Computed values

| crystal | symmetry | case | theory | remark | result | measured |
|---|---|---|---|---|---|---|
| TaSi3C4 | P3m1 | - | GGA-PBEsol | - | density of states N(E) averaged over approximately E_F ± 0.4 eV 0.286 states/eV per atom | - |
| W2Mo5 | C2/m | (0 0 1) surface, 10.3-Å-thick slab | EAM (force field) | - | surface energy 2.83 J/m^2 | - |
| Pb2TeS | R-3m | (11-20) surface, 4.4 Å film | HSE | - | computed band-gap energy 2.09 eV | - |
| AlPS4 | I-4 | - | GGA-PBEsol | - | cell volume per atom 21.8 Å3/atom | AlPS4 (P222): volume 23.99 Å³/atom (diffraction) |
| PdSi | P213 | (0 0 1) surface, 4.9-Å-thick slab | GGA-PBE | doubtful | density of states N(E) averaged over approximately E_F ± 0.2 eV 0.247 states/eV per atom | - |
| WSeTe | P-3m1 | - | r2SCAN+D3(BJ) | - | lattice parameter along the a axis 3.415 Å; c-axis lattice parameter 13.62 Å; D_calc 9.426 g/cc; average distance from each atom to its closest neighbor 2.601 Å; average spacing between neighboring layers 6.812 Å | - |
| NbSSe | R3m | freestanding sheet, layer count 4 | optB86b-vdW | - | density of states N(E) averaged over approximately E_F ± 0.2 eV 0.867 states/eV per atom | - |
| In2GaP3 | Imm2 | gallium-site zinc, 1 out of 5 | RPBE | - | computed largest energy gap near the Fermi level 0.719 eV; computed electronic gap between occupied and empty levels 0.000 eV | - |
| TiSiC2 | P3m1 | (11-20) surface, 4.8-Å-thick slab | GGA-PBE | - | E_vac − E_F 4.14 eV | - |
| Ru3Cu | P-6m2 | (11-20) surface, 8.1-Å-thick slab | GGA-PBE | - | average distance from each atom to its closest neighbor 2.552 Å; slab thickness between the outermost nuclei 6.617 Å; shortest nearest-neighbor distance 2.491 Å | - |
| InGaAl2Sb4 | Cm | (010) surface, 4.4 Å film | r²SCAN | doubtful: it includes the strain energy of another functional's geometry | surface energy 0.47 J/m^2 | - |
| hexagonal Pd2Si | - | - | r²SCAN | - | density of states N(E) averaged over approximately E_F ± 0.2 eV 0.214 states/eV per atom | - |
| NaCrSe2 | R-3m | I substituting for Se, 1 in 14 | r²SCAN | - | lattice parameter along the a axis 3.803 Å; c-axis lattice parameter 20.41 Å; avg. dopant–NN distance (3 neighbors) 2.887 Å; volumetric strain based on volume per atom 2.830 % | - |
| scheelite-type HfSiO4 | - | - | PBE0 | - | computed band-gap energy 7.56 eV | HfSiO4 (amorphous): band gap 6.0 eV |
| Mg2H2O3 | P-3m1 | freestanding sheet, layer count 2 | PBEsol+D3 | - | ionization potential 3.81 eV | - |
| GeSi4 | R3m | germanium-site gallium (site 1 of 2), 25% Ga doping | GFN1-xTB (tight binding) | - | computed electronic gap between occupied and empty levels 0.000 eV | - |